vdW-DF-cx gives TaCo2Al [Fm-3m] (-2% biaxial strain in the (110) plane) a magnetization M of 0.38 μB/atom. Experiment gives unstrained TaCo2Al (Fm-3m) a saturation moment per atom of 0.375 μB.
PET-OMat-S (machine-learned potential) gives FeCo4Ga3 [P4/mmm] a frequency of the lowest Γ-point optical mode (negative values denote imaginary frequencies) of 94.97 cm⁻¹.
SCAN predicts that In3PAsSb [Pm] has a reflectance at 589 nm of 39.86 %, a n at 589 nm of 3.961, a n at 193 nm of 1.016 and an extinction coefficient at 193 nm of 2.299.
MACE-MPA-0 (machine-learned potential) predicts that ordered Sr0.8Ca0.2O [I4/m] has a frequency of the lowest Γ-point optical mode (negative values denote imaginary frequencies) of 104.0 cm⁻¹.
r²SCAN predicts that MoRu6Co [Cmm2] (-1.6% uniaxial strain along [010]) has a DOS within ~0.2 eV of EF of 0.915 states/eV per atom, an E_strained − E_unstrained of 5.711 meV atom⁻¹ and a uniaxial stress σ (positive in tension) of -8.405 GPa.
r²SCAN predicts that AlMoIrRh [Pmmm] has a DOS within ~0.2 eV of EF of 0.978 states/eV per atom, an average Fermi velocity of 3.359 10⁵ m/s, a Hill shear modulus of 57.01 GPa, a polycrystalline Young's modulus (Hill) of 159.1 GPa, a Hill-averaged Poisson ratio of 0.396 and a longitudinal wave speed cL in a polycrystal of 5.242 km s⁻¹.
r²SCAN predicts that ordered Si2.5Ge1.5C [Cm] (under 9 GPa) has a DOS within ~0.2 eV of EF of 0.062 states/eV per atom.
PET-OMat-S (machine-learned potential) gives Ni5In2Pb [I4/mmm] a volume per atom of 14.8 Å³ per atom.
MACE-MPA-0 (machine-learned potential) predicts that HgCd2S2Se [P3m1] has a ΔHf of -0.48 eV/atom.
MACE-MPA-0 (machine-learned potential) predicts that tetragonal PbTiO3 ([110], [001] shear strain component = +0.75%) has an E_strained − E_unstrained of 0.086 meV atom⁻¹ and a shear component of the stress tensor of 0.252 GPa.
BEEF-vdW gives Fe5Co2Ni [I4/mmm] (+2% biaxial strain in the (001) plane, other dimensions held) a DOS within ~0.2 eV of EF of 0.840 states/eV per atom, a spin polarization P close to the Fermi level of -63.98 % and a maximum spin magnetic moment on a single atom of 2.761 μB.
r²SCAN predicts that TiNi4Au [F-43m] (at 2.5 GPa) has a volume per atom of 12.1 Å³ per atom.
PBEsol+SOC predicts that Sc3UCo6Ge2 [P3m1] (biaxial ε∥ = +1%, (0001) plane) has a calculated energy gap of 0.00 eV.
PET-OMat-S (machine-learned potential) predicts that ilmenite LiNbO3 (uniaxial [1-100] strain of +2.25%, laterally clamped) has an E_strained − E_unstrained of 3.406 meV atom⁻¹ and a uniaxial stress σ (positive in tension) of 4.104 GPa.
PET-OMat-S (machine-learned potential) gives LuPdSn2 [P4/nmm] a Hill shear modulus of 26.36 GPa, a polycrystalline Young's modulus (Hill) of 69.85 GPa, a C11 of 94.84 GPa, a C12 of 46.45 GPa, a C13 of 52.13 GPa and a C33 of 110.6 GPa.
GGA-PBEsol gives AuCuPdSn [Ama2] a volume per atom of 16.0 Å³ per atom.
PBEsol+DMFT gives WMo2Co [R-3m] a calculated energy gap of 0.00 eV.
HSE predicts that AgAuNiIn [P3m1] has a DOS within ~0.2 eV of EF of 0.361 states/eV per atom, an average Fermi velocity of 7.231 10⁵ m/s, a Hill shear modulus of 25.74 GPa, a polycrystalline Young's modulus (Hill) of 71.25 GPa, a C11 of 118.1 GPa and a C12 of 84.31 GPa.
HSE06+D3(BJ) predicts that CH7F5N6O2S [P-1] has a calculated energy gap of 5.15 eV.
MS1 gives C6H12N4O8Ge [P-1] (remark: doubtful) a hole effective mass (harmonic mean over directions) of 6.273 mₑ.
PET-OMat-S+D3(BJ) (machine-learned potential) gives ZrPtSi [Pnma] (uniaxial [001] strain of +2%, laterally clamped) an E_strained − E_unstrained of 6.917 meV atom⁻¹ and a uniaxial stress σ (positive in tension) of 6.736 GPa.
r²SCAN gives ordered Hf0.25Zr0.75Sb0.5P0.5 [P3m1] (biaxial ε∥ = -1.5%, (10-10) plane) a DOS within ~0.2 eV of EF of 0.237 states/eV per atom, an E_strained − E_unstrained of 6.489 meV atom⁻¹ and a mean in-plane normal stress in the tension-positive convention of -3.354 GPa.
PET-OMat-S (machine-learned potential) gives In4Se3S2 [C2/m] a frequency of the lowest Γ-point optical mode (negative values denote imaginary frequencies) of 50.55 cm⁻¹.
WC gives MnRu4Ge3 [I4/mmm] a calculated energy gap of 0.00 eV.